trigonal K2BiAsSnS6 [No. 143] | r2SCAN | conduction-band effective mass: 0.61 m₀
monoclinic ordered Hf0.5Ti0.5O2 [No. 12], +3% biaxial strain parallel to (010), zero out-of-plane strain | HSE06 | theoretical min. direct gap: 4.350 eV
tetragonal Ni3Ru3Sc2C2 [No. 115] | r2SCAN | density of electronic states g(E) within roughly 0.2 eV on either side of the Fermi level: 0.613 states/eV per atom
trigonal Al3B3N4As2 [No. 156], pressure: 3 GPa | r2SCAN+D3(BJ) | cell parameter a: 2.928 Å | unit-cell edge length c: 19.60 Å | density: 3.644 g/cm³ | mean nearest-neighbor separation: 1.833 Å | shortest center-to-vertex distance in the As coordination polyhedron: 2.033 Å | longest center-to-vertex distance in the As coordination polyhedron: 2.499 Å
tetragonal Ru3TaTi2 [No. 123] | revPBE (remark: doubtful) | density of electronic states g(E) within roughly 0.2 eV on either side of the Fermi level: 0.521 states/eV per atom
alpha-Ti | PBEsol | density of electronic states g(E) within roughly 0.2 eV on either side of the Fermi level: 1.068 states/eV per atom | ⟨v_F⟩: 2.752 10⁵ m/s | VRH shear modulus G: 44.83 GPa | Hill-averaged Young's modulus: 119.4 GPa | elastic stiffness c11: 178.0 GPa | elastic stiffness c12: 92.32 GPa; vs lab value: shear modulus = 43.8 GPa (293 K), Young's modulus = 116 GPa (ultrasonic pulse-echo), C11 = 162.4 GPa (single crystal), C12 = 92 GPa (hcp alpha, single crystal, ultrasonic)
rhombohedral BiNaS2 [No. 166] | PBE | cell parameter a: 4.069 Å | unit-cell edge length c: 20.44 Å | density: 5.034 g/cm³ | mean nearest-neighbor separation: 2.878 Å | shortest center-to-vertex distance in the Na coordination polyhedron: 2.952 Å | longest center-to-vertex distance in the Na coordination polyhedron: 2.952 Å
rhombohedral ZnAg2Li4Ge [No. 160], +0.75% strain applied along the [0001] axis | PBEsol | theoretical VBM–CBM gap: 0.00 eV
tetragonal ordered Ta0.75Nb0.25C [No. 139] | optB88-vdW | theoretical VBM–CBM gap: 0.00 eV
monoclinic AlGaInP3 [No. 8] | MACE-MPA-0 (machine-learned potential) | VRH shear modulus G: 39.79 GPa | Hill-averaged Young's modulus: 102.9 GPa | ν (Hill average): 0.293 | theoretical Vickers hardness (H_v, empirical model): 6.008 GPa | polycrystalline P-wave velocity: 6.051 km s⁻¹ | polycrystalline shear wave velocity: 3.272 km s⁻¹
rhombohedral ordered In0.4Ga0.4Al0.2As [No. 160], -2% strain applied along the [1-100] axis | PBE | volume per atom: 25.8 A^3/atom
Ta3Si [P42/n] | r2SCAN+SOC (remark: doubtful: it includes the strain energy of another functional's geometry) | ΔH_f: -0.49 eV atom⁻¹; vs lab value: formation enthalpy = -37 kcal/mol (298 K)
tetragonal In3SbP2 [No. 119], -0.5% (110) biaxial strain | LDA+SOC | E_strain: 0.338 meV atom⁻¹ | mean in-plane stress (negative in compression): -0.396 GPa
rhombohedral ordered In0.5Ga0.5AlO3 [No. 146], pressure: 5 GPa | rSCAN | conduction-band effective mass: 0.33 m₀
cubic WO3 [No. 221], cell parameters taken from ReO3 | PBE | mean nearest-neighbor separation: 1.888 Å | mean distance d_avg of the 6 nearest atoms from the W site: 1.888 Å
cubic ordered Ba0.5Sr0.5TiO3 [No. 225], uniaxial [001] strain of +1.6%, laterally clamped | rigid-ion Morse (force field) | E_strain: 2.254 meV atom⁻¹ | stress along the uniaxial loading direction (positive for tension): 3.529 GPa
hexagonal Co12Gd2P7 [No. 174] | PBE+U | maximum local spin moment: 6.880 μ_B
SrCdSn2O6 [R3] | MACE-MPA-0 (machine-learned potential) | VRH shear modulus G: 44.70 GPa | Hill-averaged Young's modulus: 118.8 GPa | elastic stiffness c11: 215.7 GPa | elastic stiffness c12: 106.7 GPa | elastic stiffness c13: 66.03 GPa | elastic stiffness c33: 155.6 GPa
monoclinic MnPS3 [No. 12], +2.4% (001) biaxial strain | HSE06 | theoretical VBM–CBM gap: 2.83 eV; vs lab value: unstrained MnPS3 (layered MPS3 structure, C2/m): band gap = 2.94 eV (5 K, optical)
tetragonal GeSc2Se2Te2 [No. 119], -3.6% (001) biaxial strain | TASK | theoretical VBM–CBM gap: 0.54 eV
trigonal Ta2Zn4O9 [No. 165], -0.5% (0001) biaxial strain | r2SCAN | (0001) out-of-plane strain: 0.381 %
trigonal Ga2InNi6Mn3 [No. 164], +2.4% (0001) biaxial strain | PBEsol | density of electronic states g(E) within roughly 0.4 eV on either side of the Fermi level: 0.698 states/eV per atom | DOS spin polarization near E_F: -28.54 % | maximum local spin moment: 3.499 μ_B
tetragonal W2TaTi [No. 123] | PBEsol | ΔH_f: -0.01 eV atom⁻¹
hexagonal FeRbCl3 [No. 194], -2% (0001) biaxial strain | r2SCAN | (0001) out-of-plane strain: 0.834 %